First-principles data

DD-r²SCANH with spin-orbit coupling gives K2HgO2 (space group I4/mmm) a difference between the lowest direct and fundamental band gaps (E_dir − Eg) in DD-r2SCANH of 0.33 eV. r2SCAN predicts that Al3Zr4C6 (space group P63/mmc, no. 194) has a ΔEf of -0.74 eV/atom. r²SCAN+rVV10 predicts that K2PdF5 (space group Cmcm) has a ρ of 3.35 g cm⁻³, a ΔE vs. competing phases of 36 meV/atom and a cohesive energy per atom of 3.69 eV/atom. r2SCAN gives Al2Ti6C (space group Fm-3m, no. 225) a V/N of 15.5 Å³ per atom. DD-r²SCANH with spin-orbit coupling predicts that Zr3HfO8 (space group P1, no. 1) has a calculated band-gap energy of 6.22 eV. r2SCAN predicts that WScO4 (space group P-1, no. 2) has a ρ of 7.06 g cm⁻³, a ΔE vs. competing phases of 37 meV/atom and a cohesive energy per atom of 6.79 eV/atom. r²SCAN+rVV10 gives VAgRb2Se4 (space group Fddd, no. 70) a V/N of 30.2 Å³ per atom. When VAgRb2Se4 (Fddd) is measured, the volume is 30.71 Å³/atom (diffraction). r2SCAN predicts that CoScC2 (space group P4/nmm, no. 129) has a ΔEf of -0.35 eV/atom.